Simulation summary

| compound | symmetry | system | functional | remark | result | experiment |
|---|---|---|---|---|---|---|
| WC-type MoN | No. 187 | - | PET-OMat-S (machine-learned potential) | without LO-TO splitting | top optical phonon 428 cm-1 | - |
| monoclinic AgBi2S3Br | No. 11 | -1.2% axial strain in the [100] direction | SevenNet-0 (machine-learned potential) | - | energy relative to the unstrained cell 0.187 meV/atom; uniaxial stress, positive in tension -0.200 GPa | - |
| cubic AlPt3 | No. 221 | - | MACE-MPA-0 (machine-learned potential) | - | shear modulus (Hill average) 86.42 GPa; Young's modulus (Hill average) 230.8 GPa; elastic constant C11 308.3 GPa; elastic constant C12 196.2 GPa; elastic constant C44 115.5 GPa; Poisson's ratio (Hill average) 0.335 | - |
| alpha-Zn3P2 | P42/nmc | +0.8% biaxial strain in the (001) plane | GGA-PBE | - | volume 19.0 Å³/atom | unstrained Zn3P2 (P42/nmc): volume 18.59 Å³/atom (diffraction) |